DFT results

Experimentally, PbS (Fm-3m) has a volume of 25.98 Å³/atom (200 K, diffraction). Calculations on galena (lead monosulfide) with DFT (LDA) yield a cell volume per atom of 24.9 Å³/atom. Experiment gives WB2 (P6/mmm) a volume of 8.03 Å³/atom (diffraction). With PET-OMAD-S (machine-learned potential), we obtain for WB2 (R-3m) a cell volume per atom of 9.4 Å³/atom. With DFT (r2SCAN), we obtain for Ga2SbAs (P3m1, trigonal) (1 + 1 superlattice) a cell volume per atom of 25.8 Å³/atom. When Ru (P63/mmc) is measured, the volume is 13.55 Å³/atom (diffraction). With N12, we obtain for hcp elemental ruthenium (P6_3/mmc, hexagonal) a cell volume per atom of 13.4 Å³/atom. In the lab, Ca2AuN (Cmcm) shows a volume of 19.89 Å³/atom (diffraction). Calculations on Ca2AuN (Cmcm, orthorhombic) with SG4 yield a cell volume per atom of 19.2 Å³/atom. Calculations on Cu5Au5Sn2 (P2, monoclinic) (1 + 1 superlattice) with DFT (PBEsol) yield a cell volume per atom of 15.5 Å³/atom. With PET-OMAD-S (machine-learned potential), we obtain for PdAgAuSe (C2/m, monoclinic) (2 + 2 superlattice) a cell volume per atom of 17.6 Å³/atom. With r2SCAN+D3(BJ), we obtain for vanadium(IV) selenide (VSe2) (P-3m1, trigonal) (remark: doubtful) a cell volume per atom of 20.3 Å³/atom. Calculations on ScInN2 (P-4m2, tetragonal) (1 + 1 superlattice) with TPSS yield a cell volume per atom of 15.3 Å³/atom. With PET-OMat-S (machine-learned potential), we obtain for CuGeAsTe (R3m) a cell volume per atom of 25.4 Å³/atom. With DFT (PBEsol), we obtain for Rb2SrCaAs2 (P-4m2, tetragonal) a cell volume per atom of 36.3 Å³/atom. With DFT (PBEsol), we obtain for Zr3Ru2Ir (P4/mmm, tetragonal) a cell volume per atom of 17.1 Å³/atom.